DFT results

1. rhombohedral BeSrSiO$_{4}$ (space group No. 146): r²SCAN cell volume per atom 12.6 A^3/atom
2. monoclinic CuBi$_{2}$KS$_{4}$ (space group No. 8): r2SCAN+rVV10 cell volume per atom 24.5 A^3/atom [measured: CuBi2KS4 (Cmc21): volume = 24.71 Å³/atom (diffraction)]
3. B1 ZrN: r2SCAN+rVV10 cell volume per atom 12.0 A^3/atom [measured: volume = 11.99 Å³/atom (diffraction)]
4. TlF (space group Fm-3m): r2SCAN+rVV10 cell volume per atom 20.9 A^3/atom [measured: TlF (Pma2): volume = 20.52 Å³/atom (diffraction)]
5. Rb2Ge2Si2O7 (space group P-3m1): r2SCAN+rVV10 cell volume per atom 15.5 A^3/atom
6. BaSn3 (space group P63/mmc): r2SCAN+rVV10 cell volume per atom 31.5 A^3/atom [measured: volume = 30.93 Å³/atom (120 K, diffraction)]
7. monoclinic GeTaN$_{3}$ (space group No. 9): r²SCAN cell volume per atom 16.2 A^3/atom
8. orthorhombic Bi$_{6}$Li$_{5}$ (space group No. 71): r2SCAN+rVV10 cell volume per atom 24.8 A^3/atom
9. RbLi3S2 (space group C2/m): r²SCAN cell volume per atom 20.7 A^3/atom
10. cubic Yb$_{2}$Ge (space group No. 225): r²SCAN cell volume per atom 28.7 A^3/atom [measured: Yb2Ge (Pnma): volume = 27.43 Å³/atom (diffraction)]
11. rhombohedral TlBa$_{4}$NaN$_{2}$ (space group No. 166): r2SCAN+rVV10 cell volume per atom 33.4 A^3/atom
12. Ti3IrC2 (space group P63/mmc): r²SCAN cell volume per atom 11.9 A^3/atom